| Formula | Space group | Case | measured | Functional | Remark | Result |
|---|---|---|---|---|---|---|
| IrInP | F-43m | - | - | DFT (PBE) | - | cell volume per atom 19.0 Å3/atom |
| Cd2ZnSe3 | I-4m2 | +1% equibiaxial strain in (001) | - | Stillinger-Weber (force field) | - | strain energy 1.590 meV per atom; mean in-plane normal stress in the tension-positive convention 0.972 GPa |
| NaCuSe | P4/nmm | -2.4% uniaxial strain along [110] | unstrained NaCuSe (P4/nmm): volume 19.11 Å³/atom (diffraction) | RPBE | - | cell volume per atom 20.5 Å3/atom |
| MgAl2H8 | - | free-standing 2D crystal | - | DFT (PBEsol) | without LO-TO splitting | maximum zone-center phonon frequency (no LO-TO splitting) 2015 cm⁻¹ |